Simulation summary

compound; space group; system; theory; remark; highest optical phonon frequency at Γ [cm-1]; experiment
Rb2TeO3; P321; -1.5% biaxial strain in the (0001) plane; HISS; without LO-TO splitting; 832; -
LiInO2; I-42d; -; MACE-MPA-0 (machine-learned potential); without LO-TO splitting; 565; -
Ca2PtB; R3m; -; SevenNet-l3i5 (machine-learned potential); without LO-TO splitting; 357; -
Mo3Se3S2Te; P1; on the lattice of Hf3Se3S2Te; rVV10; without LO-TO splitting; 420; -
AgBi3S6; P-1; +1.6% uniaxial strain along [010]; DFT (r2SCAN); without LO-TO splitting; 316; -
Au2Cu3; I4/mmm; at 3 GPa; hybrid DFT (HSE06); without LO-TO splitting; 205; -
Li2ScGaSe4; I-4; -; DFT (PBEsol); without LO-TO splitting; 332; -
ordered Cs0.75Rb1.25S; Pm; -; DFT (r2SCAN); without LO-TO splitting; 187; -
Cs5F4Br; C2/m; -; PET-MAD-S 1.6 (machine-learned potential); without LO-TO splitting; 204; -
Cu4As; I4/m; -; HSE12; without LO-TO splitting; 192; -
CaPt3B2; P6/mmm; -; SevenNet-l3i5 (machine-learned potential); without LO-TO splitting; 373; -
InGaAl3P5; Imm2; +1% biaxial strain in the (001) plane; DFT (PBEsol); without LO-TO splitting; 451; -
ordered In0.4Al0.6P0.8As0.2; R3m; -; DFT (r2SCAN); without LO-TO splitting; 445; -
ordered Ga0.75Al0.25P0.25As0.75; Amm2; +1.5% biaxial strain in the (001) plane, other dimensions held; GFN1-xTB (tight binding); without LO-TO splitting; 310; -
Cu2HgSnTe4; I-42m; -; DFT (r2SCAN); without LO-TO splitting; 186; -
CoB; Pnma; +0.8% biaxial strain in the (001) plane; hybrid DFT (HSE06); without LO-TO splitting; 711; -
SiBr3; R-3; at 4 GPa; rVV10; without LO-TO splitting; 561; -
BaRh2GeAs; I4mm; +3% biaxial strain in the (001) plane, other dimensions held; MACE-MPA-0 (machine-learned potential); without LO-TO splitting; 205; -
Pb3SnS4; C2/m; +1.5% biaxial strain in the (001) plane, other dimensions held; DFT (r2SCAN); without LO-TO splitting; 227; -
PNO2F6; Cmmm; -; PBEsol+D3; "doubtful: it relaxed to a cell whose proportions differ from the given one's by over 8%; without LO-TO splitting"; 2365; -
Sr2Li2CoO2S2; I4/mmm; +1.5% uniaxial strain along [001]; DFT (PBEsol); without LO-TO splitting; 576; -
ZnO; P4_2/mmc; -; hybrid DFT (HSE06); without LO-TO splitting; 649; ZnO (P63mc): highest zone-centre phonon 551.7 cm⁻¹ (single crystal, 10 K, inelastic neutron scattering)
Si3Sn; C2/m; -; hybrid DFT (HSE06); without LO-TO splitting; 488; -
fluorite-type CoSi2; Fm-3m; -; optB88-vdW; without LO-TO splitting; 321; -